DFT results

When HfWN3 (Pnma) is calculated with PBEsol, the formation energy is -1.01 eV/atom. We ran r²SCAN on the (210) surface of V6InSb (Pm-3) and found that its work function is 4.21 eV. We ran r²SCAN+rVV10 on RuZrF8 (P-1) and found that its formation energy is -2.98 eV/atom. We ran r²SCAN on Bi2UO6 (C2/m) and found that its formation energy is -2.22 eV/atom. We ran HSE06 on Pa2RbCsTe6 (Fm-3m) and found that its calculated least direct gap is 0.82 eV. We ran r²SCAN on Nb6Li3O11 (P-3m1) and found that its formation energy is -2.51 eV/atom. When the half-Heusler CuMgSb(110) surface is calculated with r²SCAN, the surface energy is 0.83 J/m2. When technetium dioxide (TcO2) (P42/mnm) is calculated with r²SCAN, the spin polarisation of a current along its best direction is 55 %, the largest altermagnetic splitting is 0.68 eV, the mean altermagnetic splitting is 0.136 eV and the lead of the best altermagnetic order over the best other is 2.6 meV per magnetic atom. We ran r²SCAN+rVV10 on Au4S (Cmme) and found that its formation energy is 0.01 eV/atom. When the Os3Ba4O12(0001) surface (R-3m) is calculated with r²SCAN, the work function is 3.25 eV. When CrSc5Fe3Cu3O15 (P31m) is calculated with r²SCAN+U, the gain of the lowest order found, collinear or not, over the try's own is 11.2 meV per magnetic atom, the gain of a non-collinear order with the crystal held is 13.9 meV per magnetic atom, the gain of a non-collinear order over the lowest collinear one is 11.0 meV per magnetic atom, the gain of a non-coplanar order over the lowest flat or collinear one is 0.0 meV per magnetic atom and the lead of the lowest order, collinear or not, over parallel spins is 198 meV per magnetic atom. We ran r²SCAN+DMFT at 600 K with a fixed double counting, paramagnetic on MnGe (P6/mmm) and found that its paramagnet's gap by DMFT is 0.0 eV, its instantaneous local moment by DMFT is 2.46 μB and its lasting local moment by DMFT is 1.67 μB. As measured, MnGe (P213) has a band gap of 0 eV (a metal, no gap).